Calculated properties

Within r2SCANh, Ag2VCO2F6 (space group P-1) is found to have a theoretical VBM–CBM gap of 2.40 eV.
Pa2RbCsTe6 (space group Fm-3m) was studied in r²SCAN, where its theoretical VBM–CBM gap equals 0.54 eV.
MgGeO4H2 (space group Pm) was studied in HSE06+D3, where its theoretical VBM–CBM gap equals 5.62 eV.
HfAl2S5 (space group R3m) was studied in r2SCAN+rVV10, where its theoretical VBM–CBM gap equals 1.45 eV.
GeTaN3 (space group Pnma) was studied in r²SCAN, where its theoretical VBM–CBM gap equals 1.78 eV.
AuKO2 (space group Pmmm) was studied in r²SCAN, where its theoretical VBM–CBM gap equals 1.54 eV.
CuIr4Ta10 (space group P4_2/mnm) was studied in r²SCAN, where its theoretical VBM–CBM gap equals 0.00 eV.
Within r2SCAN+rVV10, CuZnP (space group F-43m) (no spin) is found to have a theoretical VBM–CBM gap of 0.10 eV.
Li7AsO2 (space group Fd-3m) was studied in HSE, where its theoretical VBM–CBM gap equals 3.13 eV.
Within r²SCAN, Zn2FeHf (space group P3m1) is found to have a theoretical VBM–CBM gap of 0.00 eV.
Within r2SCAN+rVV10, Cu2Ge2Te3 (space group Cm) is found to have a theoretical VBM–CBM gap of 0.00 eV.
Sc4Ba3O9 (space group R-3) was studied in HSE, where its theoretical VBM–CBM gap equals 5.19 eV.
Co2NBr (space group C2) was studied in HSE, where its theoretical VBM–CBM gap equals 1.82 eV.
Cu2Sn2O5 (space group P1) was studied in r2SCAN+rVV10, where its theoretical VBM–CBM gap equals 0.00 eV.
Within HSE, VRuLi2O6 (space group Pc) is found to have a theoretical VBM–CBM gap of 1.74 eV.
Within r²SCAN, Ir2Mg2Ca3SrO12 (space group Pn-3) is found to have a theoretical VBM–CBM gap of 0.36 eV.
Within r²SCAN, MoSc2N (space group P4/nmm) is found to have a theoretical VBM–CBM gap of 0.00 eV.
Within r²SCAN, Cu2YSi (space group P3m1) is found to have a theoretical VBM–CBM gap of 0.00 eV.
Within r2SCAN+rVV10, Sc2Zn2S5 (space group Cm) is found to have a theoretical VBM–CBM gap of 1.39 eV.
CaBa3Si2O8 (space group P-3m1) was studied in HSE, where its theoretical VBM–CBM gap equals 6.40 eV.
Within r²SCAN, Mn2RhO6 (space group P42/mnm) is found to have a theoretical VBM–CBM gap of 0.28 eV.
SrBaGe (space group Pnma) was studied in HSE, where its theoretical VBM–CBM gap equals 0.33 eV.
Within r2SCAN+rVV10, Cu2MgSiTe4 (space group I-4) is found to have a theoretical VBM–CBM gap of 0.83 eV.
Within r2SCAN+U, WCu3O5 (space group Pc) is found to have a theoretical VBM–CBM gap of 0.37 eV.
FeCuO2 (space group I2_13) was studied in r2SCAN+U, where its theoretical VBM–CBM gap equals 2.14 eV. As measured, FeCuO2 (R-3m) has a band gap of 1.15 eV (optical).
Within r2SCAN+rVV10, BaHgIn2Te4 (space group P4/nbm) is found to have a theoretical VBM–CBM gap of 0.31 eV.
Within r²SCAN, Ru4Ac8O19 (space group P-4) is found to have a theoretical VBM–CBM gap of 1.16 eV.
Mn2Zn11Ba2As2Te6Se6 (space group P-4m2) was studied in HSE, where its theoretical VBM–CBM gap equals 1.34 eV.
Zn4HgSe5 (space group C2) was studied in HSE, where its theoretical VBM–CBM gap equals 1.71 eV.
InAlO2H2F4 (space group Imma) was studied in GW (G₀W₀@r2SCAN), where its theoretical VBM–CBM gap equals 8.40 eV.
MgSiO3 post-perovskite was studied in HSE, where its theoretical VBM–CBM gap equals 7.03 eV. When MgSiO3 (enstatite, Pbca) is measured, the band gap is 8.8 eV (300 K, normal-incidence specular reflectance).
AlKSi (space group P4/nmm) was studied in r²SCAN, where its theoretical VBM–CBM gap equals 0.00 eV.